Computed values

Compound & Symmetry & System & Theory & Remark & Result & observed \\
\hline
VW3N4 & P-6m2 & - & PBEsol & without LO-TO splitting & top optical phonon 590 cm-1 & - \\
trigonal ordered Ga₀.₅Al₀.₅N & P3m1 & - & GLLB-SC & - & computed band gap 4.58 eV & - \\
V3Co & Pm-3n & on the lattice of V3Ir & PBEsol & - & lowest optical phonon at the zone centre (negative if imaginary) 149.8 cm⁻¹ & - \\
YAlN2 & P3m1 & - & rSCAN & - & mean electron mass 0.27 m_e & - \\
zincblende AlP & F4̄3m & - & PBEsol+D3(BJ) & - & volume 20.1 Å³/atom & - \\
rhombohedral BeHgS₂ & R3m & under uniaxial strain of +1.2% in the [0001] direction & HSE06@PBE & - & computed band gap 1.75 eV & - \\
face-centered cubic Pd & - & - & PBEsol & - & shear modulus (Hill average) 51.29 GPa; Young's modulus (Hill average) 142.1 GPa; elastic constant C11 243.3 GPa; elastic constant C12 186.1 GPa; elastic constant C44 75.82 GPa; Poisson's ratio (Hill average) 0.385 & shear modulus = 43 GPa (polycrystal), Young's modulus = 123 GPa (polycrystal, 293 K), C11 = 222.13 GPa (single crystal, 293 K, ultrasonic), C12 = 176 GPa (fcc, 298 K), C44 = 71.7 GPa (fcc, 298 K), Poisson's ratio = 0.39 (296 K, annealed) \\
trigonal TaNbSi & P3m1 & - & PBEsol & - & elastic Debye temperature 260.1 K & - \\
tetragonal NaMgAs & P4/nmm & - & PBEsol & doubtful & lattice thermal conductivity across the c axis at 300 K 2.991 W/(m K); mean lattice thermal conductivity at 300 K with a single isotope of each element 2.570 W/(m K) & - \\
zincblende ZnSe & F4̄3m & under biaxial strain of -0.8% in the (001) plane & rSCAN & - & energy relative to the unstrained cell 0.952 meV/atom; mean in-plane stress, positive in tension -0.685 GPa & - \\
tetragonal ordered Li₂Se₀.₅S₀.₅ & P4/mmm & - & PBEsol & - & density 2.361 g/cm³; mean distance to the nearest neighbour 2.493 Å; mean distance from S to its 8 nearest neighbours 2.483 Å; mean distance from Se to its 8 nearest neighbours 2.542 Å & - \\
tetragonal AlBN₂ & P4̄m2 & - & optB88-vdW & doubtful & hole mass (harmonic mean over directions) 0.732 m_e & - \\
zincblende CdTe & F4̄3m & under uniaxial strain of -2% in the [111] direction & PBEsol & - & hole mass (harmonic mean over directions) 0.149 m_e; energy relative to the unstrained cell 2.342 meV/atom; uniaxial stress, positive in tension -1.005 GPa & unstrained CdTe (F-43m): hole mass = 0.72 m_e \\
β-Sn & I4₁/amd & under biaxial strain of +1% in the (001) plane & r2SCAN & - & resistivity times mean free path, ρλ (in the basal plane) 8.237 10⁻¹⁶ Ω m²; resistivity times mean free path, ρλ (along c) 9.739 10⁻¹⁶ Ω m²; energy relative to the unstrained cell 1.952 meV/atom; mean in-plane stress, positive in tension 1.120 GPa & - \\
tetragonal GaB₂N₂P & I4̄m2 & in the unit cell of AlB₂N₂P & PBEsol & - & mean electron mass 0.40 m_e & - \\
rhombohedral AlBNAs & R3m & under biaxial strain of -3% in the (0001) plane & PBEsol & - & lattice constant a 3.153 Å; lattice constant c 16.43 Å; density 4.460 g/cm³; mean distance to the nearest neighbour 1.767 Å; shortest distance from N to its first shell of neighbours 1.572 Å; longest distance from N to its first shell of neighbours 1.572 Å & - \\
pyrite-type RuTe₂ & - & - & PBE & doubtful: the gap is so narrow that the bands may be crossed or inverted & computed smallest direct gap 0.302 eV & - \\
macedonite (PbTiO₃) & - & under biaxial strain of +2.4% in the (001) plane & PW91+SOC & doubtful: it relaxed to a cell whose proportions differ from the given one's by over 8% & volume 13.8 Å³/atom & unstrained PbTiO3 (P4mm): volume = 12.62 Å³/atom (298 K, diffraction) \\
tetragonal HfTaNbN₃ & I4mm & - & PBEsol & - & energy of formation -1.38 eV/atom & - \\
tetragonal Al₃AsSb₂ & I4̄m2 & - & PET-OMat-S (machine-learned potential) & - & lowest optical phonon at the zone centre (negative if imaginary) 63.61 cm⁻¹; mean lattice thermal conductivity at 300 K 27.69 W/(m K); lattice thermal conductivity across the c axis at 300 K 30.32 W/(m K); mean lattice thermal conductivity at 300 K with a single isotope of each element 28.18 W/(m K) & - \\
antifluorite Na₂Te & - & under biaxial strain of -1.6% in the (001) plane & GLLB-SC & - & hole mass (harmonic mean over directions) 0.836 m_e & - \\
zincblende ZnS & F4̄3m & under uniaxial strain of +1% in the [110] direction & HSE06@PBE & - & computed smallest direct gap 3.366 eV & unstrained ZnS (β, F-43m): band gap = 3.6 eV (0 K) \\
alpha-Ga₂O₃ & R3̄c & - & PBEsol & - & lattice constant a 5.006 Å; lattice constant c 13.46 Å; density 6.394 g/cm³; mean distance to the nearest neighbour 1.932 Å; shortest distance from Ga to its first shell of neighbours 1.932 Å; longest distance from Ga to its first shell of neighbours 2.081 Å & a = 4.979, c = 13.429 Å (α (corundum type), 297 K, X-ray diffraction), density = 6.44 g/cm³ (α, X-ray density) \\
MoSi2-type Ti2Pd & I4/mmm & - & PBE & - & density of states within about 0.2 eV of the Fermi level 0.617 states/eV per atom; mean Fermi velocity 4.148 10⁵ m/s & - \\